Computed values

MgCd$_{2}$ZnO$_{4}$ in P3m1, #156 by revPBE → theoretical E$_{gap}$ 0.27 eV
monoclinic InGaAl₂O₆ in #8 by HSE06@PBE (remark: doubtful: the step to a band edge, which was taken from another method's bands, may not hold here) → theoretical E$_{gap}$ 3.81 eV
LaSc2YO6 in R32 by HSE06 → theoretical E$_{gap}$ 5.61 eV
Cu4CdZnSn2S8 in P-42m, -0.5% biaxial strain in the (001) plane by HSE06 → theoretical E$_{gap}$ 1.16 eV
SnGeO4 in Cmmm by HSE06 → theoretical E$_{gap}$ 2.36 eV
LaScAl$_{2}$O$_{6}$ in Imm2, #44, under an applied pressure of 1.5 GPa by PBE0 → theoretical E$_{gap}$ 6.25 eV
TaMoS$_{3}$Se in P3m1, #156, -2% biaxial strain parallel to (0001) by rev-vdW-DF2 → theoretical E$_{gap}$ 0.00 eV
PbGeSSe in Pm, #6, +1.2% biaxial strain parallel to (001) by PBE0 → theoretical E$_{gap}$ 1.88 eV
HfTa in Cmmm, #65 by PBE → theoretical E$_{gap}$ 0.00 eV
In$_{2}$PAs in Cm, #8 by PBE+D3(BJ) (remark: doubtful: so small a gap may close between the k-points) → theoretical E$_{gap}$ 0.02 eV
Cd$_{2}$STe in P$\bar{4}$m2, #115, +1.5% biaxial strain parallel to (110) by GW (G0W0 from PBE) → theoretical E$_{gap}$ 1.00 eV
Hf$_{2}$SiN$_{4}$ in Fd$\bar{3}$m, #227, +1% biaxial strain parallel to (111) by PBEsol → theoretical E$_{gap}$ 0.00 eV
FeS in Pnma by LDA (VWN) → theoretical E$_{gap}$ 0.00 eV [observed: FeS (P-62c): band gap 0.1 eV (p-type)]
Na$_{3}$Li$_{3}$Sb$_{2}$ in P3m1, #156 by GLLB-SC → theoretical E$_{gap}$ 2.26 eV
HGaO$_{2}$ in P2$_{1}$3, #198 by r²SCAN → theoretical E$_{gap}$ 3.44 eV [observed: HGaO2 (α, orthorhombic, Pnma): optical gap 5.27 eV (direct allowed, sol-gel film on quartz annealed at 300 C, UV-VIS absorption)]
hafnium oxide (HfO$_{2}$) in P4$_{2}$/nmc, #137, uniaxial strain ∥ [001]: +2.4% by PBEsol → theoretical E$_{gap}$ 4.66 eV [observed: unstrained HfO2 (amorphous): band gap 5.7 eV (electron energy loss spectroscopy)]
Te3O5Se4 in Amm2 by r²SCAN → theoretical E$_{gap}$ 0.00 eV
SC16 GaAs in Pa-3, at 4 GPa by PBE → theoretical E$_{gap}$ 0.00 eV [observed: GaAs (cubic, F-43m) at ambient pressure: band gap 1.42 eV (direct)]
strontium zirconate (SrZrO$_{3}$) in Imma, #74 by HSE06@PBE → theoretical E$_{gap}$ 5.52 eV
Ba2ZrSnO6 in P4/mmm, on the lattice of Pb2ZrSnO6 by PBEsol → theoretical E$_{gap}$ 2.75 eV [observed: unstrained BaZr0.5Sn0.5O3 (alloy, Pm-3m): band gap 4.2 eV (UV-vis diffuse reflectance at room temperature)]
CaCdGeP$_{2}$ in P6$_{3}$mc, #186, uniaxial strain ∥ [11$\bar{2}$0]: -2% by PBEsol → theoretical E$_{gap}$ 0.00 eV
Na$_{2}$TaNbO$_{6}$ in P4/mmm, #123 by r²SCAN → theoretical E$_{gap}$ 2.13 eV
Hf$_{2}$ZrTi$_{2}$N$_{5}$ in Cm, #8, -2.4% biaxial strain parallel to (010) by rev-vdW-DF2 → theoretical E$_{gap}$ 0.00 eV
Pd$_{2}$TeSe in P$\bar{6}$m2, #187, under an applied pressure of 1 GPa by PBEsol → theoretical E$_{gap}$ 0.00 eV
GeSi$_{3}$O$_{8}$ in C2, #5, uniaxial strain ∥ [010]: -0.5% by GW (G0W0 from PBE) → theoretical E$_{gap}$ 8.08 eV
hexagonal cesium cadmium bromide by r²SCAN+D3(BJ) → theoretical E$_{gap}$ 3.52 eV [observed: optical gap 4.1 eV (experimental value quoted from earlier work)]
In$_{2}$TeS in Fmmm, #69, +1% biaxial strain parallel to (100) by r²SCAN → theoretical E$_{gap}$ 0.24 eV
Mn3AuZn2 in Cmmm by RPBE → theoretical E$_{gap}$ 0.00 eV
Ag$_{6}$AsPO$_{8}$ in P23, #195 by SCAN (remark: doubtful: so small a gap may close between the k-points) → theoretical E$_{gap}$ 0.07 eV
ZrSn3S8 in R-3m, +1.5% biaxial strain in the (0001) plane, other dimensions held by HSE06@PBE → theoretical E$_{gap}$ 1.47 eV
YSc3In3N7 in I4mm, +1.8% shear strain between [110] and [001] by PBE → theoretical E$_{gap}$ 0.26 eV
pyrochlore La2Hf2O7 in Fd-3m by PBE → theoretical E$_{gap}$ 4.20 eV [observed: La2Hf2O7 (Fd-3m): band gap 5.6 eV (film, photoconductivity)]